Computed values

Compound  Space group  System  Functional  Remark  Result  experiment
VFe₂Pt₂  C2/m  uniaxial strain ε = -2% along [010]  DFT (PBEsol)  doubtful  unit-cell parameter a 8.399 Å; unit-cell parameter b 3.654 Å; c-axis length 5.977 Å; crystal density 14.02 g/cc; average distance from each atom to its closest neighbor 2.602 Å; minimum distance from Fe to its nearest neighbors 2.607 Å  -
CdZn₄O₅  I4/mmm  -  HSE06 hybrid DFT  -  unit-cell parameter a 3.127 Å; c-axis length 21.75 Å; crystal density 7.089 g/cc; average distance from each atom to its closest neighbor 2.097 Å; minimum distance from Zn to its nearest neighbors 2.062 Å; longest Zn–X distance (X = first-shell neighbor) 2.318 Å  -
La₂AsN  P4/mmm  -  r2SCAN meta-GGA  -  unit-cell parameter a 4.113 Å; c-axis length 5.837 Å; crystal density 6.168 g/cc; average distance from each atom to its closest neighbor 2.908 Å; minimum distance from La to its nearest neighbors 2.908 Å; longest La–X distance (X = first-shell neighbor) 2.919 Å  -
Cr₇Ga₃  C2/m  uniaxial strain ε = +1.5% along [010]  DFT (PBEsol)  doubtful  unit-cell parameter a 12.77 Å; unit-cell parameter b 4.069 Å; c-axis length 5.043 Å; crystal density 7.583 g/cc; average distance from each atom to its closest neighbor 2.439 Å; minimum distance from Cr to its nearest neighbors 2.374 Å  -
Gd₂Rh₃Al  R3̄m  pressure: 2.5 GPa  DFT (PBEsol)  -  unit-cell parameter a 5.546 Å; c-axis length 11.62 Å; crystal density 10.46 g/cc; average distance from each atom to its closest neighbor 2.629 Å; minimum distance from Rh to its nearest neighbors 2.513 Å; longest Rh–X distance (X = first-shell neighbor) 3.154 Å  -
BaMg₅Ga₂  Immm  -  DFT (PBEsol)  -  unit-cell parameter a 4.476 Å; unit-cell parameter b 8.147 Å; c-axis length 10.74 Å; crystal density 3.376 g/cc; average distance from each atom to its closest neighbor 2.832 Å  -
IrCo₅Ag₂  Amm2  uniaxial strain ε = +0.5% along [001]  DFT (PBEsol)  -  unit-cell parameter a 4.196 Å; unit-cell parameter b 5.408 Å; c-axis length 8.924 Å; crystal density 11.52 g/cc; average distance from each atom to its closest neighbor 2.470 Å; minimum distance from Co to its nearest neighbors 2.385 Å  -
LaLuGeN₂O₂  P3m1  -  DFT (PBEsol)  -  unit-cell parameter a 3.800 Å; c-axis length 9.071 Å; crystal density 6.537 g/cc; average distance from each atom to its closest neighbor 2.004 Å  -
Pb₂Zn₂SeTe₃  P4̄m2  pressure: 1.5 GPa  r2SCAN meta-GGA  -  unit-cell parameter a 4.314 Å; c-axis length 14.32 Å; crystal density 6.275 g/cc; average distance from each atom to its closest neighbor 2.746 Å; minimum distance from Te to its nearest neighbors 2.625 Å; longest Te–X distance (X = first-shell neighbor) 3.070 Å  -
Pb₃SnSe₄  C2/m  -  HSE06 hybrid DFT  -  unit-cell parameter a 14.39 Å; unit-cell parameter b 4.334 Å; c-axis length 7.513 Å; crystal density 7.604 g/cc; average distance from each atom to its closest neighbor 3.043 Å; angle β between the conventional lattice vectors a and c 100.1 deg  -
M-fergusonite LuNbO₄  -  -  r2SCAN meta-GGA  -  unit-cell parameter a 7.018 Å; unit-cell parameter b 10.85 Å; c-axis length 5.058 Å; crystal density 7.712 g/cc; average distance from each atom to its closest neighbor 1.947 Å; angle β between the conventional lattice vectors a and c 132.1 deg  a = 6.981, b = 10.827, c = 5.041 Å (single crystal, single-crystal X-ray diffraction, on the paper's own axes)
PbGe₃Te₄  R3m  pressure: 2 GPa  HSE06 hybrid DFT  -  unit-cell parameter a 8.491 Å; c-axis length 11.01 Å; crystal density 6.777 g/cc; average distance from each atom to its closest neighbor 2.842 Å; minimum distance from Pb to its nearest neighbors 3.007 Å; longest Pb–X distance (X = first-shell neighbor) 3.130 Å  -